hexagonal Ba₃BAsO₃ (space group #194), F_O center, x_F = 16.7% / HSE06+D3(BJ)-ATM (remark: doubtful) / total spin moment per cell 0.337 μ_B / largest local magnetic moment (spin contribution) 0.015 μ_B
rhombohedral Pb₃CdS₄ (space group #166), (112̄0) face, d_slab = 8.3 Å / GGA-PBE / E_surf 0.20 J/m2
trigonal TiPtSe₄ (space group #164), V_Se[0] center (next to 3 Pt), cell size N_atoms = 24 / PBE+D3(BJ) / density of states within about 0.4 eV of the Fermi energy 0.384 states/eV per atom
cubic carbon (C) (space group #206), (001) face, H-capped slab of thickness 8.9 Å / GGA-PBEsol / IP 3.42 eV
rhombohedral K₄ZnAs₂ (space group #166), As_Zn[0] center, cell size N_atoms = 28 / HSE06@PBE (remark: doubtful) / theoretical width of the largest electronic gap close to EF 0.958 eV
LiYHfZr (space group P3m1) / PET-OMat-S (machine-learned potential) / shear modulus (VRH average) 17.51 GPa / E_VRH 46.06 GPa / elastic tensor component C11 84.70 GPa / elastic tensor component C12 46.53 GPa / elastic tensor component C13 18.42 GPa / elastic tensor component C33 56.09 GPa
paraguanajuatite (bismuth selenide), isolated sheet, 2-layer-thick film / HSE06@PBE / theoretical bandgap 0.84 eV [observed: Bi2Se3 (tetradymite-type, 2 quintuple layers, R-3m): optical gap = 0.8 eV (few layers, film, 2 layers, optical absorption)]
tetragonal SnSi₂ (space group #139), (110) face, d_slab = 9.4 Å / GGA-PBEsol / mean nearest-neighbor separation 2.639 Å / slab thickness between the outermost nuclei 6.990 Å / shortest interatomic distance 2.453 Å